Calculated properties

C10H6N8 in P21/c, monoclinic by r2SCAN+rVV10 → volume 9.8 Å^3/atom [experiment: volume = 10.29 Å³/atom (150 K, diffraction)]
Ba10Sr6Ca in P-31m, trigonal by r2SCAN → volume 63.1 Å^3/atom
HoTeI in Pmmn, orthorhombic by r2SCAN+rVV10 → volume 37.4 Å^3/atom
SrNiRhSb2 in P4/nmm by r2SCAN → volume 21.2 Å^3/atom
BaPt2Ga2 in P21/c, monoclinic by r2SCAN → volume 22.9 Å^3/atom
CaPtAl11 in C2/m, monoclinic by r2SCAN → volume 17.1 Å^3/atom
Y4Ni3Ir in Pmm2, orthorhombic by r2SCAN → volume 20.5 Å^3/atom
V5Mn6Ge in Cmmm, orthorhombic by r2SCAN → volume 13.5 Å^3/atom
TmRh2Si2 in I4/mmm, tetragonal by r2SCAN → volume 15.9 Å^3/atom
NaCrP2S6 in P21/c, monoclinic by r2SCAN → volume 23.0 Å^3/atom
Zr5Zn3 in P4/mmm, tetragonal by r2SCAN → volume 19.9 Å^3/atom
Fe6AlSn in P4/mmm, tetragonal by r2SCAN → volume 13.0 Å^3/atom
Rh5In4Sn in P4/mmm, tetragonal by r2SCAN → volume 16.6 Å^3/atom
LiPaPt6 in P4/mmm, tetragonal by r2SCAN → volume 16.2 Å^3/atom
Tl4NpTe4 in C2/m, monoclinic by r2SCAN+rVV10 → volume 35.2 Å^3/atom
Ba3PtAs4 in Immm, orthorhombic by r2SCAN+rVV10 → volume 29.9 Å^3/atom
AuIn3Sn in C2/m, monoclinic by r2SCAN → volume 25.7 Å^3/atom
Y2PBrCl in P3m1, trigonal by r2SCAN+rVV10 → volume 25.9 Å^3/atom
CsRb2Cu2Cl6 in C2/m, monoclinic by r2SCAN+rVV10 → volume 31.8 Å^3/atom
Li2CeHgSe4 in P2/m by r2SCAN → volume 23.2 Å^3/atom
Co3Pd in P63/mmc, hexagonal by r2SCAN → volume 11.9 Å^3/atom
Ag5PTe2Se4 in Amm2, orthorhombic by r2SCAN+rVV10 → volume 24.6 Å^3/atom
La2PtSe in R-3m, rhombohedral by r2SCAN+rVV10 → volume 28.2 Å^3/atom
IrNb3S6 in P6322 by r2SCAN → volume 17.3 Å^3/atom
KAgBe2F6 in C2/c, monoclinic by r2SCAN → volume 12.8 Å^3/atom
Cs4La3PaS8 in R-3m by r2SCAN+rVV10 → volume 31.5 Å^3/atom
Cs2LiPuI6 in C2/m, monoclinic by r2SCAN+rVV10 → volume 42.6 Å^3/atom
NbAuAl in I4mm, tetragonal by r2SCAN → volume 16.6 Å^3/atom
NdGeBO5 in P21/c by r2SCAN → volume 11.9 Å^3/atom [experiment: volume = 11.85 Å³/atom (diffraction)]
Cs2CdCl3F in Immm, orthorhombic by r2SCAN+rVV10 → volume 29.3 Å^3/atom
Ag2Mn2InS6 in C2/m, monoclinic by r2SCAN → volume 19.3 Å^3/atom
Ca2Ir4Ge3Sb in P-4m2, tetragonal by r2SCAN → volume 18.8 Å^3/atom